crystal  symmetry  case  theory  remark  result  observed
tetragonal SrAg2Si2  I4/mmm  biaxially strained by +2% in the (001) plane  r²SCAN  without LO-TO splitting  top optical phonon 399 cm-1  -
rhombohedral Nb2Ru3Ag  R-3m  -  LDA  -  calculated band gap 0.00 eV  -
tetragonal Cs3BrI2  P4/mmm  -  MACE-MPA-0 (machine-learned potential)  -  energy of formation -1.73 eV/atom  -
rhombohedral ZnSnN2  R3m  -  PET-OMAD-S+D3(BJ) (machine-learned potential)  -  energy of formation -0.04 eV/atom  -
Pb2SSe  R-3m  at 3 GPa  PBEsol  -  change in volume -4.695 %  -
TaAlCSi  R3m  -  PBEsol  -  density of states within about 0.2 eV of the Fermi level 0.269 states/eV per atom; mean Fermi velocity 6.312 10⁵ m/s  -
orthorhombic PbSe  Cmcm  -  rVV10  -  volume 29.9 Å³/atom  PbSe (Fm-3m): volume = 28.67 Å³/atom (298 K, diffraction)
GeSb2Te4  -  sheet  WC  doubtful  electron affinity 4.19 eV  -
monoclinic ordered Ta0.5Nb0.5P  C2  C2 configuration  WC  doubtful: it includes the strain energy of another functional's geometry  energy relative to the Pc order with 38% unlike pairs -0.148 meV/atom  -
monoclinic Ta2NbSe2Te4  Cm  under uniaxial strain of +1.5% in the [001] direction, other dimensions fixed  PBE+D3(BJ)  -  density of states within about 0.2 eV of the Fermi level 0.337 states/eV per atom; energy relative to the unstrained cell 1.146 meV/atom; uniaxial stress, positive in tension 1.288 GPa  -
tetragonal Ga3As2Sb  I-4m2  -  PET-MAD-S 1.6 (machine-learned potential)  -  elastic constant C44 48.09 GPa; Poisson's ratio (Hill average) 0.236; Vickers hardness (empirical estimate) 5.631 GPa; longitudinal speed of sound in a polycrystal 4.482 km/s; transverse speed of sound in a polycrystal 2.635 km/s; elastic Debye temperature 298.3 K  -
tetragonal ordered MgGe0.5Si0.5N2  I-4  under 2.5 GPa  HSE06@PBE  -  calculated smallest direct gap 4.882 eV  -
trigonal Ti7SiC8  P3m1  -  rSCAN  -  density of states within about 0.4 eV of the Fermi level 0.432 states/eV per atom  -
tetragonal SrCuO2  P4/mmm  in the unit cell of CaCuO2  PBE  -  bulk modulus 172 GPa  -
cubic ordered Rb0.5K0.5CaF3  Fm-3m  -  PW91  doubtful  hole mass (harmonic mean over directions) 3.697 m_e  -
orthorhombic ordered Ga0.75Al0.25As  Pmm2  under uniaxial strain of +3% in the [100] direction, other dimensions fixed  GLLB-SC  -  calculated band gap 1.10 eV  Ga0.75Al0.25As (alloy, F-43m): band gap = 1.81 eV (film, 300 K, direct, reflectivity)
KMgF3 fluoroperovskite  -  -  r²SCAN  -  calculated band gap 7.87 eV  -
monoclinic ordered Hf0.5Ti0.5N  C2/m  biaxially strained by +1.6% in the (001) plane  r²SCAN  -  volume 10.9 Å³/atom  -
PbSiP2  P3m1  -  HSE06  -  calculated band gap 0.73 eV  -
zinc-blende ZnS  -  +0.75% [111] uniaxial strain  Stillinger-Weber (force field)  -  volume 19.8 Å³/atom  unstrained ZnS (F-43m): volume = 20.51 Å³/atom (diffraction)
monoclinic ordered Sn0.1Si0.4Ge0.5  Cm  -2% [001] uniaxial strain  GFN1-xTB (tight binding)  -  energy relative to the unstrained cell 3.378 meV/atom; uniaxial stress, positive in tension -2.255 GPa  -
tetragonal TaVO5  I4mm  -  PBE  -  volume 17.1 Å³/atom  TaVO5 (Pnma): volume = 16.19 Å³/atom (diffraction)
hexagonal AgAlO2  P63/mmc  -  PBEsol  -  calculated band gap 1.57 eV  AgAlO2 (β, cristobalite type): band gap = 2.95 eV
B2 TiRu  -  under 1.5 GPa  LDA  without LO-TO splitting  top optical phonon 237 cm-1  -